First-principles data

crystal & symmetry & case & theory & remark & average volume per atom [Å³/atom] & experiment \\
\hline
triclinic Cs1 H2 Rb1 Se2 & P1 & - & MACE-MPA-0 (machine-learned potential) & doubtful: it relaxed to a cell whose proportions differ from the given one's by over 8% & 31 & - \\
TaRh & P21/m & - & r2SCAN+SOC & - & 16 & - \\
hexagonal C2 Si1 Ti1 & P6$_{3}$mc & (10-10) biaxial strain, ε = -4.5% & rMS-RPBEl & - & 11 & - \\
CoMg & Pm-3m & - & HSE06 & doubtful & 17 & CoMg (Fd-3m): volume 15.57 Å³/atom (diffraction) \\
Ta8AlGaGe2 & P422 & -1.2% biaxial strain in the (001) plane & HSE06 & - & 17 & - \\
tetragonal Ge1 Ru2 Si1 Y1 & I4mm & - & r²SCAN & - & 17 & - \\
BNbO4 & F-43m & - & MS2 & - & 18 & BNbO4 (I41/amd): volume 8.81 Å³/atom (diffraction) \\
hcp Mg & P63/mmc & -2.4% uniaxial strain along [11-20] & WC & - & 22 & unstrained Mg (P63/mmc): volume 23.79 Å³/atom (diffraction) \\
tetragonal Mo1 Ni4 & I4/m & - & PBEsol & - & 11 & volume 11.66 Å³/atom (diffraction) \\
monoclinic Cd4 Mg2 S1 Se4 Te1 & C2/m & - & r²SCAN & - & 23 & - \\
Co4Al3Ge & P4/mmm & -1% biaxial strain in the (001) plane & PBEsol & - & 11 & - \\
perfluoromethane phase II & - & at 4 GPa & rVV10 & - & 10 & CF4 (C2/c) at ambient pressure: volume 13.28 Å³/atom (diffraction) \\
orthorhombic B2 Co1 Cu1 Pr1 & F222 & - & r²SCAN & - & 13 & - \\
3R-silver indium oxide & - & - & PET-OMAD-S (machine-learned potential) & - & 15 & volume 14.63 Å³/atom (diffraction) \\
Li2CuBiS4 & I-42m & - & r²SCAN & - & 21 & - \\
GaAl2BSb4 & P3m1 & - & PET-MAD-S 1.6 (machine-learned potential) & - & 26 & - \\